First-principles data

When chalcopyrite BeSiAs2 (I-42d, No. 122) is calculated with HSE06 hybrid DFT, the calculated E_gap is 1.69 eV.
When SrMgS2O8 (R-3, No. 148) is calculated with r2SCAN meta-GGA (remark: doubtful), the hole eff. mass (directional harmonic avg.) is 3.201 m_0.
We ran r2SCAN meta-GGA on Ta2Hf2MoP5 (P-6m2) (on the lattice of Ta2Nb2MoP5) and found that its density of states within about 0.2 eV of the Fermi energy is 0.554 states/eV per atom.
We ran DD-PBE0 on Li3AgCl4 (R3m, No. 160) (+2% biaxial strain parallel to (0001)) and found that its calculated E_gap is 6.08 eV.
We ran DFT (PBEsol) on Cd3FeCu2O6 (C2/m) and found that its cell volume per atom is 11.4 Å3/atom.
When Y2RuMg (P4/mmm, No. 123) is calculated with HSE06 hybrid DFT, the cell volume per atom is 24.2 Å3/atom.
We ran DFT (PBEsol) on Ge3Se2Te (P2_1/m, No. 11) (remark: doubtful: the cell's symmetry or starting geometry may have kept it from a lower structure) and found that its lowest zone-center optical phonon frequency (negative if imaginary) is -88.34 cm-1.
When WNbMo6 (Amm2, No. 38) is calculated with SOGGA, the density of states within about 0.2 eV of the Fermi energy is 0.553 states/eV per atom.
When potassium metatantalate (R-3, No. 148) is calculated with PET-OMAD-S (machine-learned potential), the cell volume per atom is 15.1 Å3/atom. When KTaO3 (Pm-3m) is measured, the volume is 12.69 Å³/atom (298 K, diffraction).
We ran rVV10 on CaMgZn2Cd (I-4m2, No. 119) and found that its ΔE_f is -0.23 eV per atom.
We ran r2SCAN meta-GGA on Ti2PtAg (P4/mmm, No. 123) and found that its bulk resistivity × MFP, basal plane is 6.529 10⁻¹⁶ Ω m² and its c-axis resistivity–mean free path product is 6.977 10⁻¹⁶ Ω m².
We ran HSE06 hybrid DFT on CsSnH (Ama2) (+2.25% shear strain between [010] and [100]) and found that its calculated E_gap is 1.08 eV.
When Th2NPO (P3m1, No. 156) is calculated with HSE06 hybrid DFT (remark: doubtful: it includes the strain energy of another functional's geometry), the ΔE_f is -2.47 eV per atom.
When YAgTe2 (P-3m1) is calculated with HSE06 hybrid DFT, the lowest zone-center optical phonon frequency (negative if imaginary) is 42.88 cm-1.
We ran PET-OMat-S (machine-learned potential) on CaGaAlSe2S2 (P21) and found that its bulk elastic modulus is 47 GPa.
When V4CrMo3 (Fmmm, No. 69) is calculated with HISS (remark: without LO-TO splitting), the ω_max(Γ) is 347 cm-1.
We ran PET-OMat-S (machine-learned potential) on MgNi2AsP (Fmm2) (remark: doubtful: the cell and its end members may not have kept one structure) and found that its ΔE_mix vs. I4/mmm MgNi2P2 and I4/mmm MgNi2As2 is 10.16 meV per atom.
When MgMoN2 (P6_3/mmc, No. 194) (+4.5% biaxial strain parallel to (10-10)) is calculated with DD-r2SCANH, the calculated E_gap is 1.26 eV.
We ran DFT-LDA on hcp elemental cadmium and found that its cell volume per atom is 20.1 Å3/atom. In experiments on it, the volume is 21.59 Å³/atom (diffraction).
We ran SCAN on La2TaVO8 (I-4m2, No. 119) (remark: doubtful) and found that its hole eff. mass (directional harmonic avg.) is 4.678 m_0.
We ran DFT-LDA on CsLiAgCl2I (P2_1, No. 4) and found that its effective mass of electrons is 0.38 m_0.
We ran vdW-DF2 on BaCuGe3 (I4mm, No. 107) and found that its cell volume per atom is 24.7 Å3/atom.
We ran DFT (PBEsol) on Y2ZnCo3 (R-3m, No. 166) and found that its density of states within about 0.2 eV of the Fermi energy is 1.219 states/eV per atom, its DOS spin polarization near E_F is -53.38 %, its G_H is 34.40 GPa, its E_Hill is 93.74 GPa, its C11 is 181.2 GPa and its C12 is 109.8 GPa.
We ran HSE06 hybrid DFT on HfTiMnRh (P4mm, No. 99) and found that its θ_D from the mean sound velocity is 419.4 K.
We ran PET-OMat-S (machine-learned potential) on kesterite Cu2CdGeSe4 (I-4) and found that its cell volume per atom is 24.0 Å3/atom.
We ran HISS on MgPd5 (Cmmm, No. 65) (-1.2% biaxial strain parallel to (001)) and found that its calculated E_gap is 0.00 eV.
When Sc4InYN6 (C2/m, No. 12) is calculated with PET-OMat-S (machine-learned potential) (remark: without LO-TO splitting), the ω_max(Γ) is 592 cm-1.
When MnCo3 (Pm-3m, No. 221) is calculated with LAK, the density of states within about 0.2 eV of the Fermi energy is 0.490 states/eV per atom, the average Fermi velocity is 3.929 10⁵ m/s, the DOS spin polarization near E_F is -59.56 % and the maximum local spin moment is 3.744 Bohr magnetons. Experimentally, Co0.75Mn0.25 (alloy, Fm-3m) has an ordered moment of 0.6 μB (for Co, average moment).
When Mn2CoGe (F-43m, No. 216) (strained +3% in shear between [110] and [001]) is calculated with DFT (PBEsol) (remark: doubtful), the lowest zone-center optical phonon frequency (negative if imaginary) is 209.6 cm-1.
We ran r2SCAN+D3(BJ) on Nb2ZnCl6 (C2/m, No. 12) and found that its ΔE_f is -1.39 eV per atom.
When Li2SnGeSeS3 (Cm, No. 8) is calculated with SevenNet-l3i5 (machine-learned potential) (remark: doubtful: the cell and its end members may not have kept one structure), the ΔE_mix vs. Cm Li2SnGeS4 and Cm Li2SnGeSe4 is 5.236 meV per atom.
We ran TPSSh on ordered Zr0.5Ti0.5O2 (I4_1md, No. 109) and found that its calculated lowest direct bandgap is 3.538 eV. Measurements on Zr0.5Ti0.5O2 (alloy, Pbcn) find a band gap of 3.65 eV (diffuse reflectance at room temperature).